{"compound": "PtCuGa4", "space_group": "P4/mmm", "method": "GGA-PBEsol", "minimum optical phonon frequency ω_min at the Γ point (imaginary modes negative) [cm^-1]": 79.90, "phonon-limited in-plane resistivity ρab at 300 K [micro-ohm cm]": 10.06, "300 K lattice-scattering resistivity along c [micro-ohm cm]": 10.87, "λe-ph": 0.508, "electron mean free path (EMFP) at 300 K [nm]": 9.515}
{"compound": "orthorhombic WMoRu4Rh2 intermetallic", "space_group": "No. 38", "method": "PET-OMAD-S (machine-learned potential)", "minimum optical phonon frequency ω_min at the Γ point (imaginary modes negative) [cm^-1]": 104.6}
{"compound": "trigonal In3Ga5Se5S3", "space_group": "No. 156", "system": "-0.75% biaxial strain in the (0001) plane", "method": "rVV10", "minimum optical phonon frequency ω_min at the Γ point (imaginary modes negative) [cm^-1]": 12.97}
{"compound": "stannite Cu2HgSiTe4", "space_group": "I-42m", "system": "+1% biaxial strain in the (110) plane", "method": "GGA-PBEsol", "minimum optical phonon frequency ω_min at the Γ point (imaginary modes negative) [cm^-1]": 36.11}
{"compound": "CdHgZn4Se6", "space_group": "P3m1", "method": "GGA-PBEsol", "minimum optical phonon frequency ω_min at the Γ point (imaginary modes negative) [cm^-1]": 19.76}
{"compound": "rhombohedral In5PSb4", "space_group": "No. 160", "system": "+1.5% biaxial strain in the (0001) plane", "method": "r²SCAN", "minimum optical phonon frequency ω_min at the Γ point (imaginary modes negative) [cm^-1]": 27.19}
{"compound": "A15 V3Pt", "system": "+1.6% biaxial strain in the (001) plane", "method": "CHGNet 0.3.0 (machine-learned potential)", "minimum optical phonon frequency ω_min at the Γ point (imaginary modes negative) [cm^-1]": -135.3}
{"compound": "LaPdSi", "space_group": "I41md", "system": "+1.5% uniaxial strain along [110]", "method": "r²SCAN", "minimum optical phonon frequency ω_min at the Γ point (imaginary modes negative) [cm^-1]": 71.96}
{"compound": "monoclinic magnesium vanadium oxide (Mg3VO4)", "space_group": "No. 13", "system": "-1.2% biaxial strain in the (100) plane", "method": "PET-OMat-S (machine-learned potential)", "minimum optical phonon frequency ω_min at the Γ point (imaginary modes negative) [cm^-1]": 234.9}
{"compound": "Ga3PSb2", "space_group": "P3m1", "system": "+4.5% shear strain between [0001] and [11-20]", "method": "GGA-PBEsol", "minimum optical phonon frequency ω_min at the Γ point (imaginary modes negative) [cm^-1]": 39.36}
{"compound": "trigonal GeBi4Te7", "space_group": "No. 164", "method": "LDA", "minimum optical phonon frequency ω_min at the Γ point (imaginary modes negative) [cm^-1]": 19.06}
{"compound": "tetragonal La2PdZnAs2O2", "space_group": "No. 115", "system": "+2.4% biaxial strain in the (110) plane", "method": "MACE-MPA-0 (machine-learned potential)", "minimum optical phonon frequency ω_min at the Γ point (imaginary modes negative) [cm^-1]": 40.75}
{"compound": "monoclinic Cs3KAu2AsP", "space_group": "No. 6", "system": "-1% biaxial strain in the (001) plane", "method": "GGA-PBEsol", "minimum optical phonon frequency ω_min at the Γ point (imaginary modes negative) [cm^-1]": 38.78}
{"compound": "tetragonal beryllium copper tin telluride (BeCu2SnTe4)", "space_group": "No. 82", "system": "-1.6% uniaxial strain along [100]", "method": "GGA-PBEsol", "minimum optical phonon frequency ω_min at the Γ point (imaginary modes negative) [cm^-1]": 55.14}
{"compound": "orthorhombic Ti3Mo3Al2 intermetallic", "space_group": "No. 25", "method": "GGA-PBEsol", "minimum optical phonon frequency ω_min at the Γ point (imaginary modes negative) [cm^-1]": 92.02}
{"compound": "CsRb2TcO4", "space_group": "I-4", "method": "HSE", "minimum optical phonon frequency ω_min at the Γ point (imaginary modes negative) [cm^-1]": 46.69}
{"compound": "TiNb2Si2C5", "space_group": "P3m1", "method": "GGA-PBEsol", "minimum optical phonon frequency ω_min at the Γ point (imaginary modes negative) [cm^-1]": 44.71}
{"compound": "trigonal Ti3WAl2 intermetallic", "space_group": "No. 164", "method": "r²SCAN", "minimum optical phonon frequency ω_min at the Γ point (imaginary modes negative) [cm^-1]": 140.5}
{"compound": "Ge4SSe2Te", "space_group": "Cmmm", "method": "SevenNet-0 (machine-learned potential)", "minimum optical phonon frequency ω_min at the Γ point (imaginary modes negative) [cm^-1]": -116.9}
{"compound": "Lu3LiAl2", "space_group": "P4/mmm", "method": "GGA-PBEsol", "minimum optical phonon frequency ω_min at the Γ point (imaginary modes negative) [cm^-1]": 62.77}
{"compound": "trigonal zirconium niobium tungsten nitride (Zr3Nb2WN6)", "space_group": "No. 156", "method": "GGA-PBEsol", "minimum optical phonon frequency ω_min at the Γ point (imaginary modes negative) [cm^-1]": 60.77, "phonon-limited in-plane resistivity ρab at 300 K [micro-ohm cm]": 58.88, "300 K lattice-scattering resistivity along c [micro-ohm cm]": 141.5, "λe-ph": 0.544, "electron mean free path (EMFP) at 300 K [nm]": 2.890}
{"compound": "orthorhombic GaAlB2Sb4", "space_group": "No. 25", "system": "+3% biaxial strain in the (001) plane", "method": "optPBE-vdW", "minimum optical phonon frequency ω_min at the Γ point (imaginary modes negative) [cm^-1]": 63.61}
{"compound": "KZrPO5", "space_group": "C2/c", "method": "r²SCAN", "minimum optical phonon frequency ω_min at the Γ point (imaginary modes negative) [cm^-1]": 52.17, "average high-frequency dielectric constant": 3.229, "zero-frequency electronic refractive index (directional average)": 1.797}
{"compound": "α-cristobalite germanium dioxide", "space_group": "No. 92", "system": "+1.5% uniaxial strain along [100]", "method": "GGA-PBEsol", "minimum optical phonon frequency ω_min at the Γ point (imaginary modes negative) [cm^-1]": 67.72, "average high-frequency dielectric constant": 2.963, "zero-frequency electronic refractive index (directional average)": 1.721, "expt.": "unstrained GeO2 (P42/mnm): electronic permittivity 4.4 (along c); unstrained GeO2 (amorphous): refractive index 1.571"}